Formula, Space group, Case, Functional, Remark, Result, experimental value
TaRh2Al5, I4/mmm, -, HSE06, -, formation energy -0.83 eV/atom, -
TiRhCoTl, F4̄3m, -, PBEsol, -, magnetic moment 0.25 μB/atom, -
InAl₅As₄P₂, P3m1, at 2 GPa, r²SCAN, -, onset of strong absorption (10 per μm) 3.216 eV; reflectance at 589 nm 27.50 %; refractive index at 589 nm 3.205; extinction coefficient at 589 nm 0.000; refractive index at 193 nm 1.569; extinction coefficient at 193 nm 2.858, -
In₂TeO₆, Cmce, on the lattice of Bi2TeO6, r²SCAN, -, reflectance at 589 nm 16.37 %; refractive index at 589 nm 2.306; extinction coefficient at 589 nm 0.317; refractive index at 193 nm 2.040; extinction coefficient at 193 nm 0.688, -
ordered Zr₀.₃₇₅Ti₀.₆₂₅Si, Pm, -, WC, -, volume 15.7 Å³/atom, -
delafossite InAgO₂, -, -, SCAN, -, calculated band gap 0.64 eV, band gap = 2.0 eV
Na₃Ba₃Sb₂Bi, P6̄2m, -, GLLB-SC, -, calculated smallest direct gap 1.865 eV, -
C₈O₄S₂, Pca2₁, -, LDA, -, calculated smallest direct gap 1.340 eV, -
Li₂ZnGeTe₄, I4̄2m, -, mBJ, -, calculated band gap 1.12 eV, -
Li7Cu, Cmmm, on the lattice of Ag7Cu, PBEsol, -, elastic Debye temperature 293.0 K, -
CaCuBi, P63mc, -, PBEsol+D3, doubtful: it includes the strain energy of another functional's geometry, energy relative to the P63/mmc structure -18.02 meV/atom, -
ordered Zr₀.₇₅Hf₀.₂₅O₂, Pmm2, +4.5% shear strain between [100] and [010], PBEsol, -, calculated smallest direct gap 3.938 eV, -
C₂₄H₁₆F₄I₂N₂, P1̄, -, rVV10, -, volume 11.2 Å³/atom, "volume = 11.66 Å³/atom (173 K, diffraction)"
Ba₂ZnO₃, P3̄m1, -, sX-LDA, -, calculated band gap 3.20 eV, -
LiNbS3, R-3, -, PBEsol, without LO-TO splitting, highest zone-center phonon 396 cm-1, -
Ag₃AsO₃, R3c, -, rSCAN, -, electron effective mass 1.01 m_e, -
Ba5AuZn4, P4/mmm, -0.75% uniaxial strain along [100], BEEF-vdW, -, density of states within about 0.2 eV of the Fermi level 0.912 states/eV per atom, -
Fe₄CoAl₂, R3̄m, -, PBEsol, -, density 7.118 g/cm³; mean distance to the nearest neighbour 2.391 Å; lattice constant a 3.962 Å; lattice constant c 17.31 Å; mean distance from the Al site to its 14 nearest neighbours 2.615 Å, -
Mn₄CoGa, C2/m, -, PBEsol, doubtful, mean distance from the Co site to its 12 nearest neighbours 2.487 Å, -
IrRu₆, R3̄m, -, r²SCAN, -, volume 13.6 Å³/atom, -
SrPdCu₄, P6̄m2, -, PBEsol, -, formation energy -0.18 eV/atom, -
Mn5FeCo4, P4/mmm, -, PBEsol, -, formation energy 0.04 eV/atom, -
ordered NaTa₀.₅Nb₀.₅O₃, R3, -, RS-DDH, -, calculated smallest direct gap 4.718 eV, -
ordered Mg₀.₅Zn₀.₅CuO₂, Pmm2, -, LDA+U, -, density of states within about 0.2 eV of the Fermi level 0.201 states/eV per atom; spin polarisation near the Fermi level -27.48 %; largest spin moment on one atom 0.582 μB, -